First-principles data

orthorhombic barium strontium ruthenium oxide (BaSrRu2O6) (space group Imm2), +1% equibiaxial strain in (001) / DFT (PBE) / volume per atom: 13 Å³ per atom
trigonal Zn3SSeTe (space group P3m1) / HSE06 hybrid DFT / computed band gap: 1.3 eV
rhombohedral aluminum oxide (Al2O3) (space group R-3), +2% [0001] uniaxial strain, lateral dimensions fixed / r2SCAN meta-GGA / computed Eg (direct): 6.592 eV [experiment: unstrained Al2O3 (hR10, R-3c): band gap 8.7 eV (ceramic, >99% purity)]
trigonal Cd4Zn2SSe5 (space group P3m1) / LAK / CBM effective mass: 0.14 mₑ
monoclinic TiSiO4 (space group C2) / DFT (PBEsol) / bulk modulus K: 13 GPa
trigonal Hg4S3Se (space group P3m1) / DFT (PBEsol) / density: 7.744 g/cm³ / average nearest-neighbour interatomic distance: 2.557 angstrom / lattice parameter a: 4.198 angstrom / c-axis length: 13.74 angstrom / average Hg-site bond length (4 nearest neighbors): 2.573 angstrom
cubic gallium carbide (Ga4C) (space group P-43m), pressurized to 6 GPa / r2SCAN meta-GGA / lattice parameter a: 4.197 angstrom / density: 6.533 g/cm³ / average nearest-neighbour interatomic distance: 2.011 angstrom / min. Ga–1NN distance: 2.011 angstrom / d_max from Ga to its first coordination shell: 2.011 angstrom / relative volume variation: -6.761 %
Ta2NbN3 (space group R32) / r2SCAN meta-GGA (remark: without LO-TO splitting) / highest Γ-point phonon frequency: 589 cm⁻¹
bixbyite In2O3 (space group Ia-3) / PBEsol+D3 (remark: doubtful: it includes the strain energy of another functional's geometry) / enthalpy of formation: -1.7 eV per atom [experiment: formation enthalpy -930.9 kJ/mol (298 K)]
orthorhombic Pt3In3BC (space group Amm2) / DFT (PBE) (remark: doubtful) / density of states within about 0.2 eV of the Fermi energy: 0.343 states/eV per atom
cubic intermetallic TiNbRu2 (space group Fm-3m) / DFT (PBE) / minimum optical phonon frequency ω_min at the Γ point (imaginary modes negative): 169.4 cm⁻¹
Sn4SeTe3 (space group P4/mmm), -1.5% biaxial strain in the (001) plane / DFT (PBE) / volume per atom: 31 Å³ per atom
rhombohedral Al6TeO12 (space group R-3) / DFT (PBEsol) (remark: doubtful) / average Te-site bond length (6 nearest neighbors): 1.920 angstrom
VSi (space group Cmmm) / r2SCAN meta-GGA / density of states within about 0.4 eV of the Fermi energy: 0.657 states/eV per atom
YLuSi2O7 (space group C2/m), -1% biaxial strain in the (100) plane / r2SCAN meta-GGA / lattice parameter a: 10.54 angstrom / cell parameter along the b axis: 8.823 angstrom / c-axis length: 6.762 angstrom / density: 5.134 g/cm³ / average nearest-neighbour interatomic distance: 1.734 angstrom / min. Y–1NN distance: 2.230 angstrom
rhombohedral bismuth ruthenium oxide (BiRuO3) (space group R3c) / HSE06 hybrid DFT / computed band gap: 0.0 eV
trigonal ZnAl2CGe (space group P3m1), pressurized to 16 GPa / DFT (PBE) / volume per atom: 14 Å³ per atom
rhombohedral tantalum ruthenium nickel silicide (Ta2RuNiSi2) (space group R-3m) / DFT (PBE) (remark: doubtful: it includes the strain energy of another functional's geometry) / enthalpy of formation: -0.1 eV per atom
orthorhombic intermetallic Ca3La3Sn2 (space group Pmmm) / DFT (PBEsol) / d_max from La to its first coordination shell: 3.596 angstrom
trigonal V2SSe2 (space group P-3m1), pressurized to 1 GPa / PBE+D3(BJ) / lattice parameter a: 3.548 angstrom / c-axis length: 9.750 angstrom / density: 4.559 g/cm³ / average nearest-neighbour interatomic distance: 2.268 angstrom / min. V–1NN distance: 2.163 angstrom / d_max from V to its first coordination shell: 2.427 angstrom
tetragonal Al3PAs2 (space group I-4m2) / DFT-LDA / elastic stiffness coefficient c13: 58.53 GPa / elastic stiffness coefficient c33: 119.0 GPa / elastic stiffness coefficient c44: 57.92 GPa / isotropic Poisson ratio (VRH): 0.261 / theoretical Vickers hardness (Hv, empirical model): 6.786 GPa / longitudinal wave velocity of the polycrystalline aggregate: 6.424 km s⁻¹
pyrochlore Lu2Mn2O7 / DFT (PBEsol) / net magnetic moment μ: 0.5 μB per atom [experiment: saturation moment per atom 0.4727 μB (powder, 5 K, magnetization versus field)]
trigonal Ga2AlP2Sb (space group P3m1) / DFT (PBE) / volume per atom: 24 Å³ per atom
rhombohedral SrSiSb (space group R3) / DFT (PBE) / density of states within about 0.4 eV of the Fermi energy: 0.429 states/eV per atom